At the PBEsol level, SnAuCu (I4/mmm) shows a cell volume per atom of 17.7 Å³/atom. According to PBE, ordered Ge0.25Si0.75C (R3m) (at 15 GPa) has a density of states N(E) averaged over approximately E_F ± 0.2 eV of 0.101 states/eV per atom. According to PBEsol, AlTiBi2O6 (I4/m) (at 6 GPa) (remark: doubtful) has a density of states N(E) averaged over approximately E_F ± 0.2 eV of 0.324 states/eV per atom. At the HSE06@PBE level, Sn3SeTe2 (P-3m1) (remark: doubtful: the step to a band edge, which was taken from another method's bands, may not hold here) shows a calculated band gap E_g of 0.00 eV. At the PBEsol level, YSc4In2N7 (Cm) (+3.6% uniaxial strain along [010]) shows a unit cell dimension a of 13.96 Å, a lattice constant b of 3.370 Å, a unit-cell parameter c of 7.854 Å, a mass density of 5.753 g/cm^3, a mean nearest-neighbour distance of 2.236 Å and a distance from indium to the closest atom in its first coordination shell of 2.208 Å. At the EAM (force field) level, CsCl-type AlFe (under biaxial strain of +1.6% in the (001) plane) (remark: without LO-TO splitting) shows a highest phonon wavenumber at q = 0 (without LO–TO splitting) of 258 cm-1. According to PBEsol, Mg2GeO2S2 (Cm) has a cell volume per atom of 15.1 Å³/atom. At the PBE level, ordered Zr0.25Hf0.75O2 (Cmmm) (strained +1.8% in shear between [001] and [100]) shows a reciprocal of the direction-averaged inverse hole effective mass of 2.099 mₑ, an energy relative to the unstrained structure of 1.320 meV atom⁻¹ and a shear stress component of 1.829 GPa. According to r2SCAN, ReWSe3Te (P3m1) (remark: doubtful: it includes the strain energy of another functional's geometry) has a formation energy per atom of -0.22 eV/atom. According to LDA, GeGa2Te4 (I-4m2) has a density of states N(E) averaged over approximately E_F ± 0.2 eV of 0.547 states/eV per atom. According to PBEsol, Ni2AuSn (Cmcm) (+2.4% uniaxial strain along [100]) has a density of states N(E) averaged over approximately E_F ± 0.2 eV of 0.538 states/eV per atom, an energy relative to the unstrained structure of 0.876 meV atom⁻¹ and a σ_uniaxial (tensile > 0) of 0.939 GPa. At the MACE-MPA-0 (machine-learned potential) level, BaPb2Sn3O9 (P4/mmm) (+3% biaxial strain in the (001) plane, other dimensions held) shows an energy relative to the unstrained structure of 23.66 meV atom⁻¹ and a mean in-plane stress (negative in compression) of 8.119 GPa. According to HSE06@PBE, ordered ZnSe0.5Te0.5 (P3m1) (under biaxial strain of +1% in the (0001) plane) has a calculated minimum direct energy gap of 1.370 eV. In experiments on unstrained ZnSe0.5Te0.5 (alloy, F-43m), the band gap is 2.3 eV. At the PET-OMAD-S (machine-learned potential) level, CoMoSi4 (R-3m) (at 10 GPa) shows a cell volume per atom of 13.2 Å³/atom. At the HSE06@PBE level, ordered Hf0.5Zr0.5Cl4 (P2) ((001) plane strained biaxially by +1.5%, remaining dimensions unchanged) shows a calculated minimum direct energy gap of 5.276 eV. At the PET-OMat-S (machine-learned potential) level, Ti2NbTa2C5 (R3m) (-3% uniaxial strain along [1-100]) shows a cell volume per atom of 10.7 Å³/atom. At the PET-OMat-S (machine-learned potential) level, an ultrathin sheet of CdF2 (biaxially strained in plane by +3%) shows an energy relative to the unstrained structure of 11.51 meV atom⁻¹ and an average in-plane stress σ_2D (+ tensile, − compressive) of 1.652 N/m. At the PBE+D3(BJ) level, PbAg2SiO4 (Pmmm) shows a mass density of 8.443 g/cm^3, a mean nearest-neighbour distance of 2.135 Å, a unit cell dimension a of 2.799 Å, a lattice constant b of 4.551 Å, a unit-cell parameter c of 7.953 Å and a mean bond length between the Ag site and its 4 nearest neighbours of 2.426 Å. According to AM05, InBiS2 (P-6m2) has a density of states N(E) averaged over approximately E_F ± 0.2 eV of 0.221 states/eV per atom and an average Fermi velocity of 3.943 10⁵ m/s. At the GW (G0W0 from LDA) level, 1T-SnSe2 shows a calculated minimum direct energy gap of 1.200 eV. In experiments on SnSe2 (P-3m1), the smallest direct gap is 1.62 eV (CdI2 type (C6), direct transition, optical absorption). According to PBEsol, ordered Hf0.25Ti0.75O2 (Cm) (under biaxial strain of -1% in the (100) plane) has a maximum first-shell Ti–neighbour separation r_max of 2.292 Å and an out-of-plane strain normal to (100) of 1.230 %. At the PBE level, Fe2Mo4C (Fd-3m) shows a unit cell dimension a of 11.32 Å. In experiments on it, a = 11.26 Å. At the PET-OMat-S (machine-learned potential) level, Ir2Hf (Fd-3m) shows a formation energy per atom of -0.67 eV/atom. At the PBE level, Ni3Co3Fe2 (Pmmm) (under biaxial strain of +1.5% in the (001) plane) shows a total magnetic moment per atom of 1.48 μB/atom. According to r2SCAN+rVV10, CrF2 (P21/c) ((100) plane strained biaxially by +2.4%, remaining dimensions unchanged) has a largest atomic spin magnetic moment of 3.110 μ_B, an energy relative to the unstrained structure of 7.948 meV atom⁻¹ and a mean in-plane stress (negative in compression) of 3.989 GPa. Experiment gives unstrained CrF2 (distorted rutile, P21/c) an ordered moment of 3.96 μB (for Cr). According to PBEsol, Hg2PF (R3m) has a density of states N(E) averaged over approximately E_F ± 0.2 eV of 0.215 states/eV per atom and an average Fermi velocity of 5.432 10⁵ m/s. At the r2SCAN+D3(BJ) level, ordered In0.75Ga0.25Se0.75S0.25 (P3m1) (under biaxial strain of -0.8% in the (0001) plane) shows a calculated band gap E_g of 0.97 eV. According to PBE, TaNbCo4 (F-43m) (-1.6% uniaxial strain along [001]) has a density of states N(E) averaged over approximately E_F ± 0.2 eV of 1.519 states/eV per atom, a spin polarization near E_F of -11.97 %, a largest atomic spin magnetic moment of 0.254 μ_B, an energy relative to the unstrained structure of 2.840 meV atom⁻¹ and a σ_uniaxial (tensile > 0) of -4.333 GPa. At the PBEsol level, Ge5SiN8 (R-3m) shows an incompressibility of 245 GPa. At the PBE+D3(BJ) level, an ultrathin sheet of ordered Mg0.5Cd0.5Cl2 (+2% in-plane uniaxial strain perpendicular to the shortest lattice vector, other dimensions fixed) shows a calculated band gap E_g of 4.44 eV. According to HSE06@PBE, K2NiF4-type ZrSr2O4 has a calculated minimum direct energy gap of 5.317 eV. At the r2SCAN+D4 level, ordered Mg0.5Zn0.5O (P3m1) (remark: doubtful: it includes the strain energy of another functional's geometry) shows an energy per atom referenced to the Cm structure of 2.01 meV atom⁻¹.